With HSE06, we obtain for KCaBi (P6_3/mmc) a calculated band gap of 0.39 eV.
Calculations on LiLa2SbO6 (P21/c) with r2SCAN yield a compression modulus of 98 GPa.
Calculations on CuCrO(AsO4) (C2/c) with r2SCAN yield a ρ of 5.03 g/cm3 and a cohesive energy Ec of 4.57 eV atom⁻¹.
Calculations on europium(III) arsenate (EuAsO4) (Cmcm) with r2SCAN yield a max. atomic moment of 5.96 Bohr magnetons, a μ_0M_s of 0.79 T and an energy of the lowest non-ferromagnetic order relative to the ferromagnetic state of 2 meV per magnetic atom.
With PBE, we obtain for CrGe2O6 (P4_2/mnm) a ΔEf of -1.66 eV atom⁻¹.
With r2SCAN, we obtain for La3Pd3AsP2 (P6_3/mmc) a volume of 21.6 Å^3/atom.
With r2SCAN, we obtain for Sc2MnSi2 (P4/mbm) a calculated band gap of 0.00 eV.
Calculations on Eu2HF3 (Pn-3m) with r2SCAN yield a magnetic moment of 2.33 μB/atom.
With HSE06, we obtain for UZrN2 (R-3m) a magnetic moment of 0.55 μB/atom.
Calculations on tungsten diiodide dioxide (WO2I2) (I4/mmm) with PBE yield a ΔEf of -1.25 eV atom⁻¹.
Calculations on LiSbSiO4 (P1) with r2SCAN+U yield a volume of 13.3 Å^3/atom.
Calculations on Tl2HgI4 (Pbam) with r2SCAN+rVV10 yield a volume of 40.0 Å^3/atom.
With Slack's formula on r2SCAN's elastic constants, we obtain for stannite CZGS a lattice thermal conductivity at 300 K from the Slack model of 4.8 W m⁻¹ K⁻¹.
In experiments on BiB3O6 (C2), the band gap is 4.55 eV (single crystal). With r2SCAN+rVV10, we obtain for BiBO (BiB3O6) (C2) a calculated band gap of 4.28 eV.
With HSE06, we obtain for K2CdSiS4 (Pmmn) a magnetic moment of 0.00 μB/atom.
Experimentally, SnSe (Pnma) has a density of 6.179 g/cm³ and a cohesive energy of 619 kJ/mol (heats of formation). With r2SCAN+rVV10, we obtain for alpha-SnSe (Pnma) a ρ of 6.04 g/cm3, a signed distance to the hull of all other phases (positive above) of -92 meV/atom and a cohesive energy Ec of 3.56 eV atom⁻¹.